First-principles data

Formula  Symmetry  Method  Result  experiment
Sr2AlVO5  Ima2  r2SCAN+U and HSE06  clamped-ion dielectric permittivity ε(∞) 3.63; ε_ionic 9.78; index of refraction (n) 1.91; optical birefringence 0.127; normal-incidence reflectivity from ε∞ 0.097; electronic polarisability 13.1 Å³ per formula unit  -
LiIO3  Pna21  HSE  clamped-ion dielectric permittivity ε(∞) 3.04; index of refraction (n) 1.74; optical birefringence 0.135; normal-incidence reflectivity from ε∞ 0.073; electronic polarisability 6.88 Å³ per formula unit  LiIO3 (P63): electronic permittivity 3.61 (in the basal plane, measured optical dielectric tensor); LiIO3 (hexagonal, P63): refractive index 1.883 (at 633 nm); LiIO3 (α, P63): size of the birefringence 0.15 (single crystal, approximate, no - ne)
MnPtTeO6  P-31c  HSE  clamped-ion dielectric permittivity ε(∞) 4.73; index of refraction (n) 2.17; optical birefringence 0.361; normal-incidence reflectivity from ε∞ 0.137; electronic polarisability 14.1 Å³ per formula unit  -
CdZnO2  Cmc21  r²SCAN  clamped-ion dielectric permittivity ε(∞) 5.99; ε_ionic 6.69; index of refraction (n) 2.45; optical birefringence 0.093; normal-incidence reflectivity from ε∞ 0.176; electronic polarisability 7.69 Å³ per formula unit  -
Cs2CdFe(CN)6  Fm-3m  HSE  clamped-ion dielectric permittivity ε(∞) 2.69; index of refraction (n) 1.64; optical birefringence 0.000; normal-incidence reflectivity from ε∞ 0.059; electronic polarisability 26.5 Å³ per formula unit  -
AgAlP2S6  Fdd2  HSE  clamped-ion dielectric permittivity ε(∞) 4.88; index of refraction (n) 2.21; optical birefringence 0.299; normal-incidence reflectivity from ε∞ 0.142; electronic polarisability 30.1 Å³ per formula unit  -
Ca2CdTeO6  P21/c  r²SCAN  clamped-ion dielectric permittivity ε(∞) 3.83; ε_ionic 11.2; index of refraction (n) 1.96; optical birefringence 0.022; normal-incidence reflectivity from ε∞ 0.105; electronic polarisability 14.8 Å³ per formula unit  -
ZnNiPt2O6  Cmmm  r2SCAN+U  clamped-ion dielectric permittivity ε(∞) 8.15; ε_ionic 4.25; index of refraction (n) 2.86; optical birefringence 0.143; normal-incidence reflectivity from ε∞ 0.232; electronic polarisability 17.8 Å³ per formula unit  -
Ag2HgGeS4  I-42m  r²SCAN  clamped-ion dielectric permittivity ε(∞) 7.87; ε_ionic 6.21; index of refraction (n) 2.81; optical birefringence 0.071; normal-incidence reflectivity from ε∞ 0.225; electronic polarisability 30.8 Å³ per formula unit  -
CoAsS  P213  HSE  clamped-ion dielectric permittivity ε(∞) 14.8; index of refraction (n) 3.84; optical birefringence 0.000; normal-incidence reflectivity from ε∞ 0.344; electronic polarisability 8.43 Å³ per formula unit  -
SrS3O9  P21  r²SCAN  clamped-ion dielectric permittivity ε(∞) 2.49; index of refraction (n) 1.58; optical birefringence 0.068; normal-incidence reflectivity from ε∞ 0.050; electronic polarisability 15.2 Å³ per formula unit; maximum polar-mode LO frequency ωLO 1334 1/cm  -
WMo2Se6  P-6m2  HSE  clamped-ion dielectric permittivity ε(∞) 11.5; index of refraction (n) 3.40; optical birefringence 1.478; normal-incidence reflectivity from ε∞ 0.297; electronic polarisability 35.6 Å³ per formula unit  -